Simulation summary

PBEsol+DMFT gives RuCrMo2N4 in P-3m1, no. 164 (P-3m1 chemical order, 18% hetero-pairs) a calculated band gap of 0.00 eV.
HSE06+D3(BJ) gives C6H22N2O6P2 in P21/c, no. 14 a calculated band gap of 8.24 eV.
rev-vdW-DF2 predicts that CaSbS3 in R-3, no. 148 has a calculated band gap of 1.45 eV.
PBEsol+DMFT predicts that CuTiF6 in I4/m has a calculated band gap of 3.42 eV.
PBEsol predicts that ZnNaSb in P4/nmm, no. 129 (-1.5% (001) biaxial strain) has a calculated band gap of 0.00 eV.
HSE06 predicts that NiPdCo4 in P-6m2, no. 187 has a calculated band gap of 0.00 eV.
LDA gives Ag3AsSe3 in R3c (on the lattice of Ag3AsS3) (remark: doubtful: the gap is so narrow that the bands may be crossed or inverted) a calculated band gap of 0.03 eV.
HSE06 gives HgAuY4 in P4/mmm, no. 123 a calculated band gap of 0.00 eV.
PBEsol+DMFT gives CoPbC2O6 in R-3m, no. 166 a calculated band gap of 2.42 eV.
revTPSS gives WCrMo in P-4m2, no. 115 a calculated band gap of 0.00 eV.
HSE06 predicts that WBi2O6 in Aea2, no. 41 ((100) in-plane biaxial strain of +2%, no out-of-plane cell relaxation) has a calculated band gap of 3.79 eV.
HSE06 gives antifluorite Mg2C a calculated band gap of 1.43 eV.
HSE12 gives ordered Sn0.5Ge0.5Pb2 in P-3m1, no. 164 a calculated band gap of 0.00 eV.
optB88-vdW gives AuMgSb in P63/mmc, no. 194 a calculated band gap of 0.00 eV.
HSE12 gives CoHf4Zr in P4/mmm, no. 123 a calculated band gap of 0.00 eV.
In experiments on unstrained PbS (Fm-3m), the band gap is 0.4 eV (bulk). mBJ predicts that galena (PbS) ((110) in-plane biaxial strain of +1%, no out-of-plane cell relaxation) has a calculated band gap of 1.21 eV.
HSE06@PBE gives Zn5MgS3Te3 in P3m1, no. 156 (under uniaxial strain of +1.5% in the [11-20] direction) a calculated band gap of 1.26 eV.
HSE06 predicts that Ga4NAs2P in R3m, no. 160 has a calculated band gap of 0.00 eV.
HSE06 predicts that IrPt2CoAl4 in Cmmm has a calculated band gap of 0.00 eV.
WC predicts that In2KTlO2 in Cm, no. 8 has a calculated band gap of 0.00 eV.
As measured, unstrained Al4SiC4 (hexagonal wurtzite-type Al4SiC4, P63mc) has a band gap of 2.5 eV (phase modulated spectroscopic ellipsometry). r²SCANh gives Al4SiC4 in P63mc (+2% uniaxial strain along [0001]) a calculated band gap of 1.97 eV.
HSE06+D3(BJ) predicts that Pt2Sn3S10 in P-3m1, no. 164 has a calculated band gap of 1.16 eV.
r2SCAN gives AgMn2Hf3 in P4/mmm, no. 123 a calculated band gap of 0.00 eV.
SOGGA11-X predicts that PbPdTi in F-43m, no. 216 has a calculated band gap of 1.79 eV.